AuSb3 (Im-3m): calculated and measured properties

Volume
- calculated, r2SCAN+rVV10: 25.47 Å³/atom
- lab: 28.09 Å³/atom (diffraction)